Calculations on SiC (No. 156) (under biaxial strain of -1.5% in the (11-20) plane) with GFN1-xTB (tight binding) yield a lowest optical phonon at the zone centre (negative if imaginary) of 143.7 cm⁻¹.
Calculations on aluminum arsenide (AlAs) (No. 136) (uniaxial strain ε = -3.6% along [110]) with r²SCAN yield a theoretical band gap of 1.53 eV. As measured, unstrained AlAs (cubic, F-43m) has a band gap of 2.16 eV (indirect).
With GGA-PBEsol, we obtain for Hg2Zn4TeSSe4 (No. 5) a lowest optical phonon at the zone centre (negative if imaginary) of 23.15 cm⁻¹.
Calculations on intermetallic Hf2ZrCu (No. 123) with r²SCAN yield a theoretical band gap of 0.00 eV.
Calculations on MnCoNiCd (F-43m) with r²SCAN yield a density of 8.721 g/cm³, a mean distance to the nearest neighbour of 2.602 Å, a lattice constant a of 6.010 Å and a mean distance from the Cd site to its 8 nearest neighbours of 2.602 Å.
With GGA-PBEsol, we obtain for lithium gallium sulfide (LiGaS2) (No. 122) an elastic constant C13 of 41.50 GPa, an elastic constant C33 of 64.44 GPa, an elastic constant C44 of 33.82 GPa, a Poisson's ratio (Hill average) of 0.301, a longitudinal speed of sound in a polycrystal of 5.054 km/s and a transverse speed of sound in a polycrystal of 2.699 km/s.
With r²SCAN, we obtain for Tl3InP2Sb2 (No. 5) a density of 6.774 g/cm³, a mean distance to the nearest neighbour of 2.665 Å, a lattice constant a of 14.08 Å, a lattice constant b of 6.349 Å, a lattice constant c of 6.341 Å and a β of the conventional cell of 116.6 °.
With HSE12, we obtain for AlB2N3 (No. 119) (under biaxial strain of +1.5% in the (110) plane) a theoretical smallest direct gap of 5.437 eV.
Calculations on K2AgCuTe2 (P-6m2) with r²SCAN yield a lattice constant a of 4.635 Å, a lattice constant c of 9.818 Å, a density of 4.589 g/cm³ and a mean distance to the nearest neighbour of 2.992 Å.
With SCAN+rVV10, we obtain for YMo2Si2C (No. 123) a density of states within about 0.2 eV of the Fermi level of 0.454 states/eV per atom.
Calculations on Cu2CdSiS2Te2 (C2) (-2% uniaxial strain along [001]) with PET-OMat-S (machine-learned potential) yield a lowest optical phonon at the zone centre (negative if imaginary) of 48.38 cm⁻¹.
Calculations on Cu2CdGeS2Te2 (Fmm2) with LAK yield a theoretical smallest direct gap of 0.420 eV.
Calculations on intermetallic Ti2Co (No. 139) with r²SCAN+rVV10 yield a density of states within about 0.2 eV of the Fermi level of 0.765 states/eV per atom, a mean Fermi velocity of 3.388 10⁵ m/s, a spin polarisation near the Fermi level of 2.43 % and a largest spin moment on one atom of 1.220 μB.
Calculations on cubic perovskite SrNbO3 (Pm-3m) with PBEsol+DMFT yield a largest lasting moment of a d shell in the paramagnet of 0.167 μB, a largest instantaneous moment of a d shell of 1.492 μB and a mass enhancement of the quasiparticles of 1.222.
Calculations on iron germanide (FeGe) (No. 221) with WC yield a theoretical band gap of 0.00 eV. Experimentally, FeGe (hexagonal kagome (CoSn type), P6/mmm) has a band gap of 0 eV (metallic, no gap).
Calculations on ordered YIn0.5Al0.5 (No. 38) (in the Y2InSn lattice) with optB88-vdW (remark: doubtful) yield a mean Fermi velocity of 2.616 10⁵ m/s.